Simulation summary

## (001)-oriented Fe$_6$Mn surface in #12, 5.6 Å thin film
DFT-PBE results
net moment: 2.40 μB/atom

## VSeTe in #164
PBE+D2 results
net moment: 0.29 μB/atom

## (110)-oriented Ni$_2$FeMn surface in #47, 6.0 Å thin film
DFT-PBEsol results
remark: not the ground state
net moment: 1.80 μB/atom

## (100)-oriented CuCsCl$_2$Br surface in #63, 14.5 Å thin film
DFT (r2SCAN) results
net moment: 0.20 μB/atom

## CdTi$_5$Y$_3$Si$_6$ in #157
DFT-PBEsol results
net moment: 0.26 μB/atom

## (100)-oriented Mn$_2$SiGe surface in #4, 4.6 Å thin film
DFT (r2SCAN) results
net moment: 1.47 μB/atom

## bcc iron
DFT-PBE results
net moment: 2.20 μB/atom
lab value: saturation moment per atom = 2.22 μB (ground state)

## CuFe in #123
DFT-PBEsol results
net moment: 1.25 μB/atom
lab value: CuFe (alloy, Fm-3m): saturation moment per atom = 1.162 μB (0 K, saturation magnetization)